Na2W2O7 (Cmce) by BLYP => E_form -2.4 eV atom⁻¹; vs lab value: formation enthalpy = -2401 kJ/mol, or -2.262 eV/atom
rhodium germanide (RhGe) (#62) by rVV10 => E_form -0.5 eV atom⁻¹; vs lab value: formation enthalpy = -113.8 kJ/mol (direct synthesis calorimetry)
β-pyrochlore Os2KO6 by r2SCAN+rVV10 => E_form -1.3 eV atom⁻¹
rock-salt LiBr (Fm-3m) by RPBE => E_form -1.5 eV atom⁻¹; vs lab value: formation enthalpy = -83.9 kcal/mol (NaCl type, 298 K)
magnesium thiogallate (MgGa2S4) (#15) by LDA => E_form -1.0 eV atom⁻¹
Ga4Pb4GeS12 (#114) by optB86b-vdW => E_form -0.6 eV atom⁻¹
tantalum(V) nitride (Ta3N5) (#63) by AM05 => E_form -1.0 eV atom⁻¹; vs lab value: formation enthalpy = -849.8 kJ/mol (powder, high-temperature oxide melt drop solution calorimetry)
rock-salt BaTe (Fm-3m) by PBE => E_form -1.8 eV atom⁻¹; vs lab value: formation enthalpy = -266 kJ/mol (NaCl type (B1), 298 K)
Rh3Sc (#221) by AM05 => E_form -0.6 eV atom⁻¹; vs lab value: formation enthalpy = -207 kJ/mol (give or take 0.015, by direct synthesis calorimetry)
tetragonal RhTi by PBEsol => E_form -0.7 eV atom⁻¹; vs lab value: RhTi (phase not stated): formation enthalpy = -143 kJ/mol (calorimetry at 1400 K, high-temperature mixing calorimetry)
Nb3Se5Cl7 (P21/m) by HSEsol => E_form -1.2 eV atom⁻¹
rock-salt barium selenide (#225) by vdW-DF3-opt2 => E_form -2.1 eV atom⁻¹; vs lab value: formation enthalpy = -89 kcal/mol (298.15 K)